Computed values

Calculations on SrMg2N2 [P-3m1] (-1.5% uniaxial strain along [1-100]) with MN12-SX yield a computed VBM–CBM gap of 3.02 eV. With WC, we obtain for AlB2-type YB2 [P6/mmm] a near-Fermi-level density of states (DOS, window half-width ≈ 0.4 eV) of 0.348 states/eV per atom. With HSE, we obtain for Ga<sub>2</sub>Al<sub>2</sub>AsSb<sub>3</sub> [P3m1] a modulus of rigidity (Hill average) of 34.52 GPa, an isotropic Young's modulus in the Voigt–Reuss–Hill (VRH) scheme of 86.30 GPa, an elastic stiffness coefficient c<sub>11</sub> of 106.3 GPa, an elastic stiffness coefficient c<sub>12</sub> of 36.04 GPa, an elastic stiffness coefficient c<sub>13</sub> of 26.32 GPa and an elastic stiffness coefficient c<sub>33</sub> of 128.6 GPa. Calculations on MgTl2SiSe4 [I-42m] (+2% biaxial strain in the (001) plane) with PET-OMAD-S (machine-learned potential) yield a strain energy per atom of 3.238 meV per atom and a mean in-plane normal stress in the tension-positive convention of 0.969 GPa. Calculations on GePtO<sub>4</sub> [P2/m] with HSE yield a computed lowest direct band-gap energy E<sub>dir</sub> of 1.694 eV. Calculations on LaAgAl<sub>6</sub> [P4/mmm] with r2SCAN-L yield an E<sub>form</sub> of -0.27 eV per atom. Calculations on Cs<sub>2</sub>GeCl<sub>4</sub>Br<sub>2</sub> [I4/mmm] with HSE yield a unit cell dimension a of 7.624 Å, a lattice constant c of 10.47 Å, a crystallographic density D<sub>x</sub> of 3.493 g cm⁻³ and an average nearest-neighbor distance ⟨d<sub>NN</sub>⟩ of 2.674 Å. With HSE, we obtain for Ga<sub>3</sub>AlNSb<sub>3</sub> [Pmm2] a minimum optical phonon frequency ω<sub>min</sub> at the Γ point (imaginary modes negative) of -84.30 cm^-1. Calculations on NaIn<sub>2</sub>I<sub>3</sub> [Immm] (-1.5% (010) biaxial strain) with GGA-PBEsol yield a cell volume per atom of 36.5 A^3/atom. With HSE, we obtain for BaMnAs [P4/nmm] (remark: doubtful: it relaxed to a cell whose proportions differ from the given one's by over 8%) a bulk modulus B<sub>0</sub> of 25 GPa. With PET-OMat-S (machine-learned potential), we obtain for Mn<sub>5</sub>Mo [C2/m] a modulus of rigidity (Hill average) of 62.51 GPa, an isotropic Young's modulus in the Voigt–Reuss–Hill (VRH) scheme of 164.3 GPa, an isotropic Poisson ratio (VRH) of 0.314, a polycrystalline longitudinal sound velocity of 5.188 km/s, a polycrystalline shear wave velocity of 2.700 km/s and a Θ<sub>D</sub> (elastic) of 393.3 K. With Tersoff (force field), we obtain for Ge<sub>7</sub>Si [Cm] (shear strain of +6.75% between the [100] and [010] directions) (remark: without LO-TO splitting) a highest phonon wavenumber at q = 0 (without LO–TO splitting) of 426 cm^-1. Calculations on rock salt InN [Fm-3m] (-1.6% (110) biaxial strain) with optB88-vdW (remark: without LO-TO splitting) yield a highest phonon wavenumber at q = 0 (without LO–TO splitting) of 295 cm^-1. Experimentally, InN (F-43m) has a highest zone-centre phonon of 457 cm⁻¹ (film, Raman scattering). With BLYP, we obtain for BaMgC<sub>2</sub>O<sub>6</sub> [R-3] a minimum optical phonon frequency ω<sub>min</sub> at the Γ point (imaginary modes negative) of 50.39 cm^-1. With LAK, we obtain for Mg<sub>2</sub>HfTiO<sub>6</sub> [R3] (under uniaxial strain of -1.5% in the [0001] direction) a computed VBM–CBM gap of 4.32 eV. Calculations on Ca<sub>3</sub>MgTe<sub>4</sub> [Pm-3m] with r²SCAN yield a directionally averaged hole effective mass (harmonic mean) of 0.307 m_0, a modulus of rigidity (Hill average) of 27.02 GPa, an isotropic Young's modulus in the Voigt–Reuss–Hill (VRH) scheme of 66.64 GPa, a max. Γ phonon freq. (computed cell) of 183.6 cm^-1, a mixing enthalpy with respect to Fm-3m CaTe and Fm-3m MgTe of 37.93 meV per atom and an isotropic Poisson ratio (VRH) of 0.233. Calculations on Co2VSi3 [P-4m2] with HSE yield an E<sub>form</sub> of -0.33 eV per atom. With r2SCANh, we obtain for CdZn<sub>5</sub>Te<sub>6</sub> [P3m1] (cell parameters taken from MgZn<sub>5</sub>Te<sub>6</sub>) a computed VBM–CBM gap of 2.05 eV. With HSE, we obtain for SrCaSn<sub>2</sub>O<sub>6</sub> [Amm2] a max. Γ phonon freq. (computed cell) of 697.1 cm^-1 and a mixing enthalpy with respect to Cmcm CaSnO<sub>3</sub> and Cmcm SrSnO<sub>3</sub> of 5.329 meV per atom. Calculations on ZrTe [P-6m2] (under uniaxial strain of -1.5% in the [11-20] direction) with r²SCAN yield a unit cell dimension a of 3.803 Å, a lattice constant c of 3.886 Å, a crystallographic density D<sub>x</sub> of 7.538 g cm⁻³, an average nearest-neighbor distance ⟨d<sub>NN</sub>⟩ of 2.921 Å, a shortest bond length from Zr to its first coordination sphere of 2.921 Å and a longest Zr–neighbour distance in the first coordination sphere of 2.930 Å. When unstrained ZrTe (P-6m2) is measured, a = 3.764, c = 3.86 Å (295 K, powder X-ray diffraction). With HSEsol, we obtain for Co2CuAl [Fm-3m] (on the lattice of Rh2CuAl) a computed VBM–CBM gap of 0.00 eV. With r2SCAN+rVV10, we obtain for Rb<sub>2</sub>TiBr<sub>4</sub>Cl<sub>2</sub> [I4/mmm] a cell volume per atom of 29.7 A^3/atom. Calculations on BeZnSnPbP4 [I-4] with GGA-PBEsol yield a cell volume per atom of 21.4 A^3/atom. Calculations on SrPb<sub>2</sub>SiCl<sub>2</sub> [Immm] with r²SCAN (remark: doubtful: it includes the strain energy of another functional's geometry) yield an E<sub>form</sub> of -1.03 eV per atom.